DFT (LDA) gives Cd2Re2O7 [Fd-3m] a net magnetic moment μ of 0.03 μ_B/atom. vdW-DF-cx gives tetragonal triuranium silicide a site-resolved spin magnetic moment of U of 0.00 μ_B. AM05 gives ReO3-type scandium(III) fluoride a G_iso of 42.4 GPa, a polycrystalline Young's modulus E of 111 GPa, a ν (polycrystalline) of 0.302, a stiffness matrix element C11 of 243 GPa, a stiffness matrix element C12 of 18.3 GPa and a stiffness matrix element C13 of 18.3 GPa. RPBE predicts that wolframite-type manganese(II) molybdate (remark: of the electrons alone, at long wavelengths) has an optical index n of 2.99 and a birefringence δ of 0.631. In the lab, MnMoO4 (C2/m) shows a refractive index of 2.11 (mean index, strongly birefringent). DFT (LDA) predicts that Ce15B8N25 [No. 167] has a volume of 11.8 Å³ per atom. In experiments on it, the volume is 13.38 Å³/atom (diffraction). G0W0@r2SCAN, plus r2SCAN's shift by spin-orbit coupling predicts that AgTe [Pnma] (on the r2SCAN+rVV10 structure) has a theoretical E_gap of 0.72 eV. As measured, it has a band gap of 0.73 eV (orthorhombic). r2SCAN+U gives manganese(II) metasilicate clinopyroxene a lattice constant a of 9.616 Å, a lattice constant b of 9.234 Å, a c-axis lattice parameter of 5.318 Å and a β of 102.89 deg. HSEsol predicts that magnesium tetraboride (MgB4) [No. 62] has a volume of 8.8 Å³ per atom. As measured, MgB4 (Pnma) has a volume of 9.04 Å³/atom (diffraction).